crystal, space group, system, functional, remark, result, lab value
caesium tellurate (Cs2TeO4), I4/mmm, -, mBEEF, -, volume 19 Å³/atom, -
intermetallic TaAu, P4/nmm, -2.4% uniaxial strain along [100], EAM (force field), -, "energy relative to the unstrained cell 4.598 meV/atom; uniaxial stress, positive in tension -3.816 GPa", -
ordered Hg0.25Zn0.5Cd0.25S0.25Se0.75, Cm, "+1.5% biaxial strain in the (001) plane, other dimensions held", DFT-HSE06, -, "theoretical smallest direct gap 1.250 eV; energy relative to the unstrained cell 4.442 meV/atom; mean in-plane stress, positive in tension 1.826 GPa", -
Zr3S3Se2Te, P3m1, -, DFT-HSE06, doubtful: it includes the strain energy of another functional's geometry, formation energy -1.6 eV/atom, -
intermetallic Mg2NiCu3, R-3m, -, TM, -, density of states within about 0.2 eV of the Fermi level 0.362 states/eV per atom, -
AgAlO2, P63/mmc, +2% uniaxial strain along [0001], PET-OMAD-S (machine-learned potential), -, "energy relative to the unstrained cell 5.835 meV/atom; uniaxial stress, positive in tension 8.389 GPa", -
manganese disulphide (MnS2), R-3m, +3.6% biaxial strain in the (0001) plane, DFT (LDA), -, volume 18 Å³/atom, unstrained MnS2 (Pa-3): volume = 18.76 Å³/atom (diffraction)
intermetallic NaBaBi, P4/nmm, -, DFT (LDA), -, volume 35 Å³/atom, NaBaBi (P-62m): volume = 36.16 Å³/atom (diffraction)
calcium ferrite-type strontium scandate, -, -, MACE-MPA-0 (machine-learned potential), without LO-TO splitting, highest zone-center phonon frequency 624 cm-1, -
ordered In0.2Ga0.8N, I-4m2, -, SevenNet-l3i5 (machine-learned potential), -, formation energy -0.4 eV/atom, -
intermetallic Ca10CuAg, I4/mmm, -2.4% biaxial strain in the (110) plane, DFT-PBEsol, -, "density of states within about 0.4 eV of the Fermi level 1.002 states/eV per atom; energy relative to the unstrained cell 5.576 meV/atom; mean in-plane stress, positive in tension -1.185 GPa", -
monoclinic strontium acetylide, -, -, SCAN, -, theoretical smallest direct gap 2.857 eV, -